Simulation summary

When Li2CoMn3O8 in R3m (+1% biaxial strain in the (0001) plane) is calculated with PBEsol, the largest atomic spin magnetic moment is 2.403 Bohr magnetons, the strain energy Es is 1.799 meV atom⁻¹ and the average in-plane stress (tensile positive) is 3.095 GPa.
We ran PBE+rVV10L on monoclinic PbSe₂O₅ in P2₁/c and found that its electron band mass is 1.81 m_0.
We ran PBE on Ga3PAsSb in P3m1 (on the lattice of Al3PAsSb) and found that its DOS near EF (about ±0.2 eV) is 0.024 states/eV per atom.
We ran MACE-MPA-0 (machine-learned potential) on orthorhombic KLaHf₂O₆ in Pmm2 and found that its lowest optical-branch frequency at the BZ center (negative for an imaginary mode) is 42.81 cm^-1.
We ran PBE on rhombohedral AlGaO₃ in R3c and found that its atomic volume is 9.5 Å3/atom.
Experiment gives Sb2Te3 (R-3m) a volume of 31.24 Å³/atom (diffraction). When orthorhombic Sb₂Te₃ in Immm is calculated with r²SCAN+D3(BJ), the atomic volume is 31.0 Å3/atom.
We ran revPBE on MoCrSi2 in P21 (remark: doubtful) and found that its largest atomic spin magnetic moment is 0.803 Bohr magnetons.
We ran vdW-DF-C09 on α-BaSnP₂O₈ (remark: doubtful) and found that its directionally averaged hole effective mass (harmonic mean) is 2.801 m_0.
We ran RPBE on a 2D sheet of NbSnTe₄ and found that its DOS near EF (about ±0.2 eV) is 0.377 states/eV per atom.
Experiment gives NiS (R3m) a volume of 14.02 Å³/atom (diffraction). When cubic NiS in Fm3̄m is calculated with PBE, the atomic volume is 13.3 Å3/atom.
We ran PBEsol on tetragonal Ta₃Nb₂Ru₅ in P4/mmm (-3% biaxial strain in the (110) plane, other dimensions held) and found that its DOS near EF (about ±0.2 eV) is 0.986 states/eV per atom and its average in-plane stress (tensile positive) is -19.60 GPa.
We ran PBE+D3(BJ) on W3TaS4Se4 in P3m1 and found that its ΔEf is -0.80 eV/atom.